First-principles data

EuCu2Si2 (space group I4/mmm), at 16 GPa
functional: PBEsol+SOC
magnetic moment: 1.31 μB per atom

Ni (space group Fm-3m), +1.5% biaxial strain in the (110) plane
functional: LDA (VWN)
magnetic moment: 0.59 μB per atom
measured: unstrained Ni (Fm-3m): saturation moment per atom 0.604 μB (extrapolated to 0 K)

MnPd6In (space group Cmmm, #65)
functional: PBEsol
magnetic moment: 0.58 μB per atom

Ba2LaRuO6 (space group R-3), +0.8% uniaxial strain along [1-100]
functional: HSE06
magnetic moment: 0.30 μB per atom

Na2Ni2TeO6 (space group C2/m, #12)
functional: PBE+U
magnetic moment: 0.00 μB per atom

NaFeF3 (space group Cmcm, #63)
functional: PBEsol
magnetic moment: 0.80 μB per atom

BaAl2Mn2O8 (space group P-3, #147)
functional: LDA+U
magnetic moment: 0.46 μB per atom

RbFeO6I (space group P312, #149), P = 10 GPa
functional: HSE06
magnetic moment: 0.22 μB per atom

Fe6InSb (space group P4/mmm)
functional: HSE06
magnetic moment: 2.18 μB per atom

Y3CoZn2 (space group P4/mmm, #123), P = 3 GPa
functional: PBEsol
magnetic moment: 0.05 μB per atom

Mn5Fe2Co3 (space group P4/mmm, #123)
functional: SOGGA
magnetic moment: 1.79 μB per atom

TiScBr6 (space group R-3, #148), at the lattice parameters of TiGaBr6
functional: r2SCAN
magnetic moment: 0.12 μB per atom

MnVSe3 (space group P21/m, #11), +2.25% (001) biaxial strain
functional: TM
magnetic moment: 0.00 μB per atom

LiLa2RuO6 (space group P21/c, #14)
functional: r2SCAN
magnetic moment: 0.30 μB per atom

Co5Te8 (space group C2/m, #12)
functional: N12
magnetic moment: 0.05 μB per atom

CaInVF6 (space group P312, #149), under uniaxial strain of -1% in the [0001] direction
functional: BLYP
magnetic moment: 0.22 μB per atom

FeGaIn (space group Pmmm, #47), (001)-layered antiferromagnetic order
functional: r2SCAN
magnetic moment: 0.00 μB per atom

MnRh2Cd4 (space group P4/mmm)
functional: PBEsol
magnetic moment: 0.00 μB per atom

CrO (space group P42/mmc, #131), -2.4% (001) biaxial strain
functional: TASK
magnetic moment: 0.00 μB per atom

CoNi2Ga (space group P4/mmm, #123)
functional: LDA
magnetic moment: 0.42 μB per atom

VAsSiO (space group Pmma, #51), at the lattice parameters of CrAsSiO
functional: r2SCAN
magnetic moment: 0.43 μB per atom

Ni3PtCu4 (space group P2/m, #10)
functional: r2SCAN
magnetic moment: 0.20 μB per atom

LaMnPtGe2 (space group I-4m2, #119), -1% (001) biaxial strain
functional: mBEEF
magnetic moment: 0.00 μB per atom

BaSrRu2O6 (space group Imm2, #44)
functional: PBEsol
magnetic moment: 0.33 μB per atom

Co3Pd5 (space group P4/mmm)
functional: PBEsol
magnetic moment: 0.93 μB per atom

VCo4Ga3 (space group P4/mmm, #123)
functional: PBEsol
remark: doubtful
magnetic moment: 0.29 μB per atom

MnPdSeS3 (space group Cm, #8), under uniaxial strain of +0.8% in the [010] direction
functional: SCAN+rVV10
magnetic moment: 0.49 μB per atom

Ti2ZrMoS8 (space group P2/m, #10), under uniaxial strain of -2.25% in the [100] direction
functional: TM
magnetic moment: 0.07 μB per atom

GaPdMn2N (space group P4/mmm, #123)
functional: rSCAN
remark: not the ground state; doubtful: it relaxed to a cell whose proportions differ from the given one's by over 8%
magnetic moment: 1.47 μB per atom

FeNi2 (space group P-3m1, #164)
functional: BEEF-vdW
magnetic moment: 1.30 μB per atom
measured: FeNi2 (alloy, Fm-3m): saturation moment per atom 1.444 μB (2 K, SQUID)

Ni4Mo3WO16 (space group C2)
functional: vdW-DF-cx
magnetic moment: 0.33 μB per atom

Ru5CoNi2 (space group I4/mmm, #139), P = 16 GPa
functional: optB88-vdW
magnetic moment: 0.20 μB per atom